TaWMo4P6 (Pmm2), +1.6% biaxial strain in the (010) plane by GGA-PBEsol => cell volume per atom 14.7 Å³ per atom
K6ZnS4 (No. 186), uniaxial [11-20] strain of +1.5% by MACE-MPA-0 (machine-learned potential) => cell volume per atom 29.7 Å³ per atom
ordered GaSb0.75P0.25 (No. 215) by PET-OMat-S (machine-learned potential) => cell volume per atom 27.6 Å³ per atom
Ge2SiC (No. 156), P = 0.5 GPa by DFT-LDA => cell volume per atom 15.4 Å³ per atom
Sc3LaC (No. 221) by rSCAN => cell volume per atom 21.3 Å³ per atom
ScFeRh (No. 74), -3% isotropic strain within the (001) plane by GGA-PBE => cell volume per atom 15.0 Å³ per atom
GeSn3O4 (Cm), at 2 GPa by rev-vdW-DF2 => cell volume per atom 16.2 Å³ per atom
WHfO4 (No. 31) by r²SCAN => cell volume per atom 11.9 Å³ per atom
ordered CsPbCl1.5Br1.5 (No. 115), +1% isotropic strain within the (001) plane by PET-MAD-S 1.6 (machine-learned potential) => cell volume per atom 39.9 Å³ per atom
InAlO3 (No. 160), -1% isotropic strain within the (11-20) plane by r2SCAN+rVV10 => cell volume per atom 10.7 Å³ per atom
TaTiN2 (No. 44), +2% isotropic strain within the (010) plane by GGA-PBE => cell volume per atom 10.8 Å³ per atom
alpha-GaPO4 (P3121), +0.75% biaxial strain in the (0001) plane by SevenNet-0+D3(BJ) (machine-learned potential) => cell volume per atom 13.1 Å³ per atom [experiment: unstrained GaPO4 (P3121): volume 12.60 Å³/atom (173 K, diffraction)]
ScGaN2 (R-3m) by PET-OMat-S (machine-learned potential) => cell volume per atom 10.7 Å³ per atom
Ti5CN4 (No. 71), uniaxial [001] strain of -2.4% by GFN1-xTB (tight binding) => cell volume per atom 9.2 Å³ per atom
SrPbHf2O6 (No. 123) by GGA-PBEsol => cell volume per atom 14.0 Å³ per atom
GePdO2 (Imma) by r²SCAN => cell volume per atom 13.3 Å³ per atom
ZrTe2 (No. 164), +2% isotropic strain within the (0001) plane by DFT-LDA => cell volume per atom 29.0 Å³ per atom
ZrTi2SiO8 (P-1) by SevenNet-0 (machine-learned potential) => cell volume per atom 10.6 Å³ per atom
ordered Ga0.5In0.5Sb (No. 156) by RPBE => cell volume per atom 34.2 Å³ per atom
PbZn4Se5 (I4/mmm) by PET-OMat-S (machine-learned potential) => cell volume per atom 22.0 Å³ per atom
spinel MgIn2S4 by r²SCAN => cell volume per atom 22.5 Å³ per atom [experiment: volume 21.80 Å³/atom (diffraction)]
SnGeSiTe6 (No. 9) by SevenNet-0 (machine-learned potential) (remark: doubtful: it relaxed to a cell whose proportions differ from the given one's by over 8%) => cell volume per atom 37.3 Å³ per atom
Sr2PbTiO6 (No. 123) by SevenNet-0 (machine-learned potential) => cell volume per atom 13.9 Å³ per atom
face-centered cubic Mo by GGA-PBE => cell volume per atom 16.1 Å³ per atom [experiment: Mo (Im-3m): volume 15.57 Å³/atom (diffraction)]